DFT results

Ta3Pd (space group Pm-3n, #223)
functional: DFT (r2SCAN)
formation energy: -0.2 eV/atom

HfOSe (space group P4/nmm, #129)
functional: PET-OMat-S+D3(BJ) (machine-learned potential)
volume: 14 Å³/atom

V2GaC (space group R-3m, #166)
functional: hybrid DFT (HSE06)
volume: 12 Å³/atom

AgIO3 (space group R3m, #160)
functional: DFT-LDA
volume: 15 Å³/atom
experiment: AgIO3 (Pca21): volume = 15.94 Å³/atom (diffraction)

TaMo3 (space group Fm-3m, #225)
functional: hybrid DFT (HSE06)
formation energy: -0.1 eV/atom

In5As2Sb3 (space group Imm2, #44), (001) biaxial strain, ε = -3%
functional: hybrid DFT (HSE06)
energy relative to the unstrained cell: 13.70 meV/atom
mean in-plane stress, positive in tension: -2.343 GPa

SnGeSi (space group P-3m1), +4.5% biaxial strain in the (0001) plane
functional: DFT (r2SCAN)
strain normal to the (0001) plane: -1.641 %

SnB2O3H2 (space group P31m), on the lattice of SnB2O3F2
functional: r2SCAN+rVV10
computed smallest direct gap: 4.611 eV

AuAlS2 (space group C2/c, #15), biaxially strained by +1.5% in the (001) plane, cell otherwise fixed
functional: DFT (PBEsol)
remark: without LO-TO splitting
highest zone-center phonon: 441 cm-1

GeSi9C2 (space group Pmm2, #25)
functional: GFN1-xTB (tight binding)
computed smallest direct gap: 0.576 eV

Al4NPAs2 (space group P-42m, #111), (001) biaxial strain, ε = -2%
functional: TM
density of states within about 0.2 eV of the Fermi level: 0.046 states/eV per atom
energy relative to the unstrained cell: 6.793 meV/atom
mean in-plane stress, positive in tension: -3.007 GPa

Pb2Be4S3Se3 (space group P3m1)
functional: DFT (PBEsol)
remark: without LO-TO splitting
highest zone-center phonon: 537 cm-1

LaScIn4 (space group P6/mmm, #191)
functional: DFT (PBEsol)
lowest optical phonon at the zone centre (negative if imaginary): 26.39 cm⁻¹
resistivity from phonons at 300 K (in the basal plane): 50.10 μΩ cm
resistivity from phonons at 300 K (along c): 66.46 μΩ cm
electron-phonon coupling constant λ: 0.439
electrons' mean free path at 300 K: 5.112 nm

CdSn2ZnTe4 (space group C2/m, #12)
functional: r2SCAN+SOC
remark: doubtful: it includes the strain energy of another functional's geometry
formation energy: -0.3 eV/atom

NbPdAl (space group P6_3/mmc, #194)
functional: LDA+SOC
density of states within about 0.2 eV of the Fermi level: 0.734 states/eV per atom

NH4At (space group Imm2), +2% biaxial strain in the (001) plane
functional: DFT (r2SCAN)
remark: doubtful: two programs disagree under PBEsol
lattice constant c: 5.077 Å